Calculated properties

When O6PbSn5 (space group P4mm) (+3% (001) biaxial strain, out-of-plane dimension fixed) is calculated with rev-vdW-DF2, the average nearest-neighbor distance is 2.282 Å, the min. Sn–1NN distance is 2.269 Å and the longest Sn–X distance (X = first-shell neighbor) is 2.299 Å.

We ran PBE+D3(BJ) on MoReS3Te (space group P3m1) (under 1.5 GPa pressure) and found that its calculated VBM–CBM gap is 0.00 eV.

When Ge2Ni6P (space group P-62m) (biaxial ε∥ = +2%, (0001) plane) is calculated with GGA-PBEsol, the lattice parameter a is 6.222 Å, the cell length c is 3.059 Å, the ρ_calc is 8.556 g/cm³, the average nearest-neighbor distance is 2.296 Å, the min. P–1NN distance is 2.213 Å and the longest P–X distance (X = first-shell neighbor) is 2.371 Å.

We ran GGA-PBE on Al3B2InN6 (space group P3m1) (cell parameters taken from GaAl3B2N6) and found that its average nearest-neighbor distance is 1.722 Å and its average In-site bond length (4 nearest neighbors) is 2.046 Å.

When AlV (space group P-6m2) is calculated with PW91, the DOS within ~0.2 eV of EF is 0.713 states/eV per atom and the avg. Fermi velocity vF is 3.539 10⁵ m/s.

We ran LDA on Ti4VCrC4 (space group C2/m) (-2.4% biaxial strain in the (001) plane) and found that its longest C–X distance (X = first-shell neighbor) is 2.045 Å and its out-of-plane strain ε⊥ for the (001) orientation is 1.236 %.

When ReS4V (space group P-6m2) (biaxial ε∥ = +1.5%, (0001) plane) is calculated with GGA-PBE, the calculated VBM–CBM gap is 0.00 eV.

We ran GGA-PBEsol on AlGaP2 (space group R3m) (cell parameters taken from InAlP2) and found that its average nearest-neighbor distance is 2.455 Å and its average Ga-site bond length (4 nearest neighbors) is 2.457 Å.

We ran GGA-PBE on Hf4NiBi2 (space group I4/mcm) and found that its largest single-site spin moment (m_max) is 0.000 Bohr magnetons.

We ran GGA-PBEsol on MgCdZn2S4 (space group Amm2) and found that its lowest ω_opt(Γ) (< 0 if imaginary) is 52.36 cm-1.

We ran GGA-PBEsol on tetragonal lanthanum dicarbide and found that its atomic volume is 16.5 Å³ per atom. In experiments on LaC2 (I4/mmm), the volume is 16.95 Å³/atom (diffraction).

When Be3O4Zn (space group Amm2) (under uniaxial strain of +2.25% in the [010] direction, other dimensions fixed) is calculated with GW (G₀W₀@PBE), the calculated VBM–CBM gap is 5.80 eV.